Calculated properties

## Th2NiC2 (thorium nickel carbide) (space group I4/mmm)
DFT-r2SCAN results
theoretical E_gap: 0.00 eV

## Li-Ir-In compound Li2IrIn (space group F-43m)
DFT-PBEsol results
volumetric mass density: 8.81 g/cc
total density of states (TDOS) at E_F: 0.31 per eV per atom

## Ti3W2NiSi3 (titanium tungsten nickel silicide) (space group Amm2)
DFT-r2SCAN results
E_f: -0.66 eV/atom

## NbO2I (space group Pnma)
r2SCAN+D4 results
frequency of the lowest-lying optical mode: 15 cm⁻¹
frequency of the highest optical mode at the Γ point (LO–TO splitting included): 851 cm⁻¹
total hyperbolic bandwidth: 435 cm⁻¹
frequency of the softest polar mode: 89 cm⁻¹

## MgAlCrO4 spinel (space group Imma)
r2SCAN+U results
E_f: -2.98 eV/atom

## SnTaSe2 (tin tantalum selenide) (space group P-6m2)
r2SCAN+rVV10 results
volumetric mass density: 8.17 g/cc
decomposition energy ΔE_d (compound minus competing phases): 5 meV per atom
cohesion energy: 5.00 eV/atom
total density of states (TDOS) at E_F: 0.30 per eV per atom

## RbLiSiO3 (space group Cc)
DFT-r2SCAN results
static k value: 6.7

## Li2NbN2 (lithium niobium nitride) (space group P-3m1)
DFT-r2SCAN results
V/N: 9.3 Å3/atom

## Na-Hg compound NaHg2 (space group P6/mmm)
DFT-r2SCAN results
V/N: 24.3 Å3/atom
measured: volume = 23.58 Å³/atom (diffraction)

## MgAl2Te2S2 (space group P-3m1)
DFT-r2SCAN results
theoretical E_gap: 2.81 eV

## K-Ba-Bi compound K4BaBi2 (space group R3m)
DFT-HSE06 results
theoretical minimum direct band gap: 0.89 eV

## Mg4Rh7P6 (space group Im-3m)
DFT-r2SCAN results
total magnetic moment per atom: 0.00 μB per atom

## NbMoSi4 (niobium molybdenum silicide) (space group P4/mmm)
DFT-r2SCAN results
E_f: -0.44 eV/atom

## NaMgCoH6 (space group F-43m)
DFT-PBEsol results
V/N: 7.8 Å3/atom

## CHF (space group Amm2)
DFT-HSE06 results
theoretical E_gap: 7.93 eV

## Co-Pt-Be compound CoPtBe2 (space group Fm-3m)
DFT-PBEsol results
V/N: 9.8 Å3/atom